Computed values

compound & symmetry & system & functional & remark & highest Γ-point phonon frequency [1/cm] & lab value \\
\hline
Ba$_{2}$La$_{2}$InGa$_{3}$Al$_{4}$ & I4mm & on the lattice of Ba2Sr2InGa3Al4 & PET-OMat-S (machine-learned potential) & without LO-TO splitting & 258 & - \\
WMo2Cr & F-43m & -2.25% biaxial strain in the (001) plane, other dimensions held & DFT (PBEsol) & without LO-TO splitting & 285 & - \\
cinnabar CdTe & P3$_{1}$21 & - & r2SCAN meta-GGA & without LO-TO splitting & 162 & CdTe (F-43m): highest zone-centre phonon = 141 cm⁻¹ (Raman scattering) \\
Cs$_{2}$PdF$_{6}$ & P-3m1 & - & r2SCAN+D3(BJ)-ATM & without LO-TO splitting & 577 & - \\